Calculated properties

double perovskite Ba2ErRuO6 / hybrid DFT (HSE06) / optical permittivity ε_opt 5.03 / refraction index 2.24 / refractive index anisotropy (Δn) 0.000 / below-gap reflectance 0.147 / optical polarizability 19.6 Å³ per formula unit
ZnSc2S4 thiospinel / hybrid DFT (HSE06) / optical permittivity ε_opt 6.15 / refraction index 2.48 / refractive index anisotropy (Δn) 0.000 / below-gap reflectance 0.181 / optical polarizability 21.8 Å³ per formula unit
Mo1 Nb2 O8 [#1] / DFT (r2SCAN) / optical permittivity ε_opt 4.87 / ionic dielectric constant 17.8 / refraction index 2.21 / refractive index anisotropy (Δn) 0.186 / below-gap reflectance 0.142 / optical polarizability 20.8 Å³ per formula unit
Ba1 Ge2 Hf1 O7 [#5] / DFT (r2SCAN) / optical permittivity ε_opt 3.48 / ionic dielectric constant 9.69 / refraction index 1.86 / refractive index anisotropy (Δn) 0.056 / below-gap reflectance 0.091 / optical polarizability 17.1 Å³ per formula unit
Fe1 Mg1 O12 P4 [#15] / r2SCAN+U and HSE06 / optical permittivity ε_opt 2.54 / ionic dielectric constant 3.05 / refraction index 1.59 / refractive index anisotropy (Δn) 0.018 / below-gap reflectance 0.052 / optical polarizability 17.5 Å³ per formula unit
O4 Sb1 V1 [#52] / DFT (r2SCAN) (remark: has imaginary modes) / optical permittivity ε_opt 6.39 / refraction index 2.53 / refractive index anisotropy (Δn) 0.224 / below-gap reflectance 0.188 / optical polarizability 11.5 Å³ per formula unit / highest polar LO phonon frequency 896 cm^-1
orthorhombic NaBF4 / hybrid DFT (HSE06) / optical permittivity ε_opt 1.73 / refraction index 1.31 / refractive index anisotropy (Δn) 0.007 / below-gap reflectance 0.018 / optical polarizability 3.25 Å³ per formula unit [experiment: refractive index = 1.3068 (orthorhombic, at 589 nm, greatest principal value)]
Ga1 Mg1 O4 Sc1 [#74] / DFT (r2SCAN) / optical permittivity ε_opt 3.72 / ionic dielectric constant 7.92 / refraction index 1.93 / refractive index anisotropy (Δn) 0.031 / below-gap reflectance 0.101 / optical polarizability 8.66 Å³ per formula unit
rock-salt RbI [Fm-3m] / hybrid DFT (HSE06) / optical permittivity ε_opt 2.68 / refraction index 1.64 / refractive index anisotropy (Δn) 0.000 / below-gap reflectance 0.058 / optical polarizability 8.34 Å³ per formula unit [experiment: electronic permittivity = 2.6, refractive index = 1.6474 (cubic, at 589 nm, 298 K)]
F1 H4 Li1 N1 O3 P1 [#14] / r2SCAN and r2SCAN+rVV10 / optical permittivity ε_opt 2.32 / ionic dielectric constant 3.22 / refraction index 1.52 / refractive index anisotropy (Δn) 0.035 / below-gap reflectance 0.043 / optical polarizability 6.95 Å³ per formula unit
Cu2ZnSiSe4 [I-42m] / DFT (r2SCAN) / optical permittivity ε_opt 8.41 / ionic dielectric constant 2.32 / refraction index 2.90 / refractive index anisotropy (Δn) 0.095 / below-gap reflectance 0.237 / optical polarizability 28.7 Å³ per formula unit
F2 Mn1 Ni1 O2 [#13] / hybrid DFT (HSE06) / optical permittivity ε_opt 4.34 / refraction index 2.08 / refractive index anisotropy (Δn) 0.403 / below-gap reflectance 0.124 / optical polarizability 7.63 Å³ per formula unit
Mg1 S2 Zn1 [#8] / DFT (r2SCAN) / optical permittivity ε_opt 4.52 / ionic dielectric constant 2.94 / refraction index 2.13 / refractive index anisotropy (Δn) 0.042 / below-gap reflectance 0.130 / optical polarizability 10.9 Å³ per formula unit
Cs1 F2 H1 O6 S2 [#15] / DFT (r2SCAN) (remark: has imaginary modes) / optical permittivity ε_opt 2.11 / refraction index 1.45 / refractive index anisotropy (Δn) 0.048 / below-gap reflectance 0.034 / optical polarizability 12.3 Å³ per formula unit / highest polar LO phonon frequency 1511 cm^-1
Cr1 Ga1 Ni1 O4 [#74] / hybrid DFT (HSE06) / optical permittivity ε_opt 4.26 / refraction index 2.06 / refractive index anisotropy (Δn) 0.050 / below-gap reflectance 0.121 / optical polarizability 8.80 Å³ per formula unit
C10H10BaO8S2 [#15] / hybrid DFT (HSE06) / optical permittivity ε_opt 2.82 / refraction index 1.68 / refractive index anisotropy (Δn) 0.108 / below-gap reflectance 0.064 / optical polarizability 29.0 Å³ per formula unit